Computed values

HISS gives Sr2TiPbO6 in Fm-3m a calculated E_g of 4.21 eV.
MGGAC predicts that Au3CuAg2 in C2/m (+1.5% uniaxial strain along [010]) has a calculated E_g of 0.00 eV.
r2SCAN gives In4SnS3 in I4/mmm (with the lattice vectors of In4GeS3) a calculated E_g of 0.00 eV.
vdW-DF-cx gives W4Al3 in I4/mmm a calculated E_g of 0.00 eV.
HSE06+D3(BJ) predicts that GeSiC2 in P-6m2 (at 3 GPa) has a calculated E_g of 2.02 eV.
LDA predicts that InAl3Sb2P2 in P3m1 (uniaxial ε_[1-100] = +1.5%, ε_⊥ = 0) has a calculated E_g of 0.00 eV.
MS-PBEl predicts that Nb4Au3 in P6/mmm has a calculated E_g of 0.00 eV.
WC predicts that TaNb2 in Cmmm has a calculated E_g of 0.00 eV.
r2SCAN+D3(BJ)-ATM gives silicon carbide in P3m1 (+3% (11-20) biaxial strain, out-of-plane dimension fixed) a calculated E_g of 1.89 eV. In the lab, unstrained SiC (8-layer polytype, P63mc) shows a band gap of 2.8 eV (optical).
HSE06 gives Ag2HgSnS2Se2 in Fmm2 a calculated E_g of 0.61 eV.
r2SCAN gives wurtzite indium(III) nitride (remark: doubtful: so small a gap may close between the k-points) a calculated E_g of 0.07 eV. Experiment gives it a band gap of 0.7 eV (approximate).
PBEsol gives Ti2PtCuAl4 in Amm2 a calculated E_g of 0.00 eV.
WC predicts that Pb5S4Te in R-3m (+2% (11-20) biaxial strain, out-of-plane dimension fixed) has a calculated E_g of 0.48 eV.
PBEsol+D3(BJ) gives germanium diselenide in C222 a calculated E_g of 0.00 eV. When GeSe2 (amorphous, glass) is measured, the optical gap is 2.24 eV (approximate).
HSEsol gives PtNiSi in P3m1 (under uniaxial strain of +3.6% in the [1-100] direction) a calculated E_g of 0.00 eV. When unstrained PtNiSi (P-62m) is measured, the band gap is 0 eV (metallic, no gap).
HSE06 gives NbMoCN in R3m (at p = 10 GPa) a calculated E_g of 0.00 eV.